Calculated properties

r2SCAN predicts that Rb2CoF4 (space group I4/mmm) has a largest local moment of 2.59 μB, a saturation magnetization of 0.00 T and an energy advantage of parallel spin alignment over the best alternative arrangement of -50 meV per magnetic atom.

r2SCAN, from the optical spectrum gives La3SnTe2 (space group C2/c) a Drude plasma frequency of 3.10 eV.

r2SCAN gives In3Pd2Sc3 (space group #189) a net magnetic moment μ of 0.0 μB/atom.

DD-r2SCANH predicts that Al2Si2O7 (space group C2/c) has a difference between the lowest direct and fundamental band gaps (E_dir − E_g) in DD-r2SCANH of 0.00 eV.

r2SCAN+rVV10 gives Pb2AsI (space group #166) a phonon mean free path at 50% cumulative lattice thermal conductivity at 300 K (BTE, r2SCAN) of 13.7 nm and a four-phonon contribution to the total scattering rate of heat-carrying phonons at 300 K (BTE, r2SCAN) of 17.0 %.

G₀W₀@r2SCAN, with spin-orbit coupling where it matters, at 300 K predicts that BiSbSe3 (space group #62) (start: r²SCAN, carriers: holes) has a hole DOS effective mass (G0W0) of 2.82 m_e.

r2SCAN predicts that the (101) surface of Zn2Si2AsP3 (space group #5) has an E_surf of 0.9 J/m².

r2SCAN predicts that orthorhombic CaKF3 (space group #62) has a volume per atom of 17 Å³/atom.

r2SCAN predicts that Ga3Ni4Ge (space group #146) has a formation enthalpy of -0.4 eV atom⁻¹.

As measured, SnSe (Fm-3m) has a volume of 27.27 Å³/atom (diffraction). HSE06+D3 gives SnSe (space group #62) a volume per atom of 25 Å³/atom.

r2SCAN predicts that Y2Ge5 (space group #59) has a modulus of elasticity in shear of 54 GPa and a Young's modulus of 133 GPa.

r2SCAN gives Mn6Fe7 (space group I4/mmm) a volume per atom of 13 Å³/atom.

r2SCAN predicts that the (101) surface of Co7Fe3 (space group #12) has a work function Φ of 4.8 eV.

r2SCAN+rVV10 predicts that HoNa2RbI6 (space group #5) has a volume per atom of 44 Å³/atom.

r2SCAN, for the best-conducting or the mean polarisation predicts that MnP-type PtGe (space group #62) (remark: above a zero of ε1 at 1.42 eV that is too damped to count) has an energy of the first plasmon for the polarisation of highest conductivity or averaged over polarisations of 19.13 eV.

r2SCAN gives the (11-20) surface of CdAl10O16 (space group R3m) an E_surf of 1.8 J/m².

r2SCAN predicts that PtMo5Nb6 (space group #71) has a minimum plasma energy ħω_p over all directions of 4.17 eV, a max. eigenvalue of the ω_p tensor of 5.03 eV, a plasma frequency along the a axis of 4.17 eV, a Drude plasma frequency for E ∥ b of 5.03 eV, a c-axis plasma frequency of 4.41 eV and a r.m.s. velocity on the Fermi surface of 5.32 10⁵ m/s.

the Bethe-Salpeter equation for an X-ray absorption spectrum (on r2SCAN's bands) gives TlHClF (space group #46) a BSE absorption cross-section at the first Cl K-edge peak of 0.20 Mb.

r2SCAN with the coupling to phonons gives CuRh3 (space group #166) (spin-orbit: if heavy) an electronic heat capacity coefficient calculated with r2SCAN, after any correction for spin-orbit interaction of 15.74 mJ/(mol K²).

Boltzmann equation in PBEsol predicts that chalcopyrite AlAgTe2 (temperature: 300) has an average phonon thermal conductivity at 300 K from Boltzmann transport with the PBEsol functional of 2.14 W/(m·K), a phonon thermal conductivity κ_ph in the direction where it is lowest, from the Boltzmann equation with the PBEsol functional at 300 K of 2.04 W/(m·K), a lattice thermal conductivity anisotropy κ_max/κ_min at 300 K (PBEsol, BTE) of 1.07, a PBEsol-BTE average phonon linewidth normalized by frequency at 300 K of 2.31 % and a relative contribution of phonon coherences to the lattice thermal conductivity at 300 K (BTE, PBEsol) of 3.79 %.

HSE06 predicts that Zn5SeS4 (space group #82) has a calculated energy band gap of 3.1 eV.

linear response in r2SCAN predicts that Sc3Er2S6 (space group #12) has an electron-phonon coupling parameter λ_el-ph of 0.39.

vdW-DF-cx gives InBiSeS2 (space group #11) a volume per atom of 26 Å³/atom.

optB86b-vdW gives SbS (space group #164) a volume per atom of 25 Å³/atom.